Computed values

compound & symmetry & system & measured & functional & remark & result \\
\hline
Ga5NPAs3 & Cm & at 2 GPa & - & HSE & - & lattice parameter a 12.57 Å; b-axis length 3.800 Å; c-axis lattice parameter 9.283 Å; density 5.356 g/cc; mean NN distance 2.222 Å; shortest N–neighbor distance in the first coordination shell 1.962 Å \\
HgI (mercury(I) iodide) & I4/mmm & - & volume = 35.39 Å³/atom (diffraction) & r²SCAN+D3(BJ) & - & volume 36 Å3/atom \\
SrAgAl3Ga3 & P4mm & (100)-plane biaxial strain: -1% & - & r²SCAN & - & volume 20 Å3/atom \\
CdGaPTe & R3m & - & - & PET-OMAD-S (machine-learned potential) & - & lowest zone-center optical phonon frequency (negative if imaginary) 44.04 1/cm \\
Ba2ZnSeO6 & Fm-3m & uniaxial strain ε = -1.2% along [001] & - & r²SCAN & - & volume 13 Å3/atom \\
MgZrCuRh & P-42m & - & - & r²SCAN+rVV10 & - & DOS near EF (about ±0.4 eV) 0.581 states/eV per atom \\
ZrMoSi & Pnma & (001)-plane biaxial strain: +1.5% & - & r²SCAN & - & volume 17 Å3/atom \\
Sn2As2Te5 & P-3m1 & - & - & r²SCAN+rVV10 & - & formation enthalpy -0.1 eV per atom \\
ordered Mg0.25Cd0.5Hg0.25S & I-42m & uniaxial strain ε = +1.6% along [100] & - & HSE & - & volume 25 Å3/atom \\
AsF4 & P1 & - & - & HSE06+D3(BJ) & - & calculated Eg 6.5 eV \\
Co3FeNi2 & P3m1 & - & - & N12 & - & magnetization M 1.3 μ_B/atom \\
ordered MgGeP1.5As0.5 & Pm & P1 ordering, 58% unlike pairs & - & SOGGA & doubtful: it includes the strain energy of another functional's geometry & ΔE relative to the C2 configuration 79.28 meV per atom \\
C10CdMn2O10 & P-1 & - & - & vdW-DF-C09 & doubtful & electron effective mass 3.09 m_e \\
Ag2HgGeSOTe2 & P1 & (001)-plane biaxial strain: -0.5% & - & r²SCAN & doubtful: it relaxed to a cell whose proportions differ from the given one's by over 8% & calculated lowest direct bandgap 0.186 eV \\
BeO (beryllia) & F-43m & - & BeO (P63mc): band gap = 10.6 eV & GW (G0W0 from PBE) & - & calculated lowest direct bandgap 10.33 eV \\
Mo2Al3 & I4/mmm & at 3 GPa & - & r²SCAN & - & DOS near EF (about ±0.2 eV) 0.475 states/eV per atom \\
Ga4GeSb2Te & Cm & - & - & SevenNet-0+D3(BJ) (machine-learned potential) & - & shear sound speed (polycrystalline) 1.507 km/s; Debye temperature from elastic constants 166.8 K \\
HgTl2PbBr4 & C2/m & (100)-plane biaxial strain: -0.5% & - & HSE & - & calculated Eg 2.4 eV \\
TlOBr & Pmmn & - & - & SCAN & - & calculated Eg 1.0 eV \\
Hf3TaFe4 & P4/mmm & - & - & r²SCAN & - & formation enthalpy -0.1 eV per atom \\
ordered W0.5Mo0.5Se2 & Cmm2 & - & - & rev-vdW-DF2 & - & volume 21 Å3/atom \\
C20H8S2 & P21/c & - & - & optB88-vdW & - & calculated Eg 2.0 eV \\
TiAg6Al6 & Immm & - & - & r²SCAN & - & volume 17 Å3/atom \\
LiF5 & I41/amd & - & - & optB88-vdW & doubtful & hole eff. mass (directional harmonic avg.) 0.836 m_e \\
HfV3Pb2C2 & P3m1 & - & - & GGA-PBEsol & - & formation enthalpy -0.3 eV per atom \\
MgAg2F8 & I422 & - & - & r²SCAN & - & strong optical absorption onset E_onset at 10 μm⁻¹ 2.184 eV; reflectivity R(λ = 589 nm) 17.32 %; index of refraction n for 589 nm light 2.325; absorption index k at 589 nm 0.439; index of refraction n for 193 nm light 0.777; absorption index k at 193 nm 0.045 \\
Na2HfF6 (sodium hexafluorohafnate(IV)) & Immm & - & - & GGA-PBEsol & - & density 4.997 g/cc; mean NN distance 2.157 Å; lattice parameter a 3.742 Å; b-axis length 5.415 Å; c-axis lattice parameter 11.10 Å; mean distance between the hafnium site and the 8 closest atoms 2.123 Å \\
ordered Ba0.75Sr0.25PdTe & C2 & - & - & GGA-PBEsol & - & volume 28 Å3/atom \\
SrVAlS4 & P4/nbm & - & - & GGA-PBEsol & without LO-TO splitting & top zone-centre optical mode 479 1/cm \\
AgAu4InSn2 & Pmm2 & - & - & GGA-PBEsol & - & volume 20 Å3/atom \\
C10H6Cl2N2S2 & P-1 & at 4 GPa & - & PBEsol+D3(BJ) & - & calculated lowest direct bandgap 2.313 eV \\
C7H6N4Se & P-1 & - & - & r²SCAN+D3(BJ) & doubtful & hole eff. mass (directional harmonic avg.) 2.394 m_e \\